Calculated properties

1. Pd2GeSi (P21/m): PW91 density of states within about 0.2 eV of the Fermi level 0.281 states/eV per atom
2. CoPdNi2 intermetallic (I-4m2): PET-OMat-S (machine-learned potential) elastic constant C44 106.8 GPa, Poisson's ratio (Hill average) 0.298, longitudinal speed of sound in a polycrystal 5.346 km/s, transverse speed of sound in a polycrystal 2.869 km/s, elastic Debye temperature 416.5 K
3. zirconium titanium sulfide ZrTiS4 (P4/nbm): DFT (PBE) density 3.734 g/cm³, mean distance to the nearest neighbour 2.397 Å, lattice constant a 6.296 Å, lattice constant c 5.999 Å, mean distance from the S site to its first shell of neighbours 2.339 Å
4. B2 nitinol (Pm-3m): DFT (PBE) volume 13.6 Å³/atom; vs lab value: TiNi (P21/m): volume = 13.64 Å³/atom (diffraction)
5. zinc manganese oxide Zn2Mn3O8 (C2/m): DFT (PBE) (remark: doubtful: it includes the strain energy of another functional's geometry) energy of formation -1.57 eV/atom
6. HfSi3O8 (C2), at 9 GPa: DFT (PBEsol) volume 9.5 Å³/atom
7. L12 AuCu3, uniaxial [001] strain of +1%: DFT (PBEsol) density 12.55 g/cm³, mean distance to the nearest neighbour 2.615 Å, shortest distance from Au to its first shell of neighbours 2.615 Å, longest distance from Au to its first shell of neighbours 2.634 Å, mean transverse strain -0.406 %
8. zinc aluminum tin oxide ZnAl2SnO6 (P-3m1): MACE-MPA-0+D3(BJ) (machine-learned potential) bulk modulus 129 GPa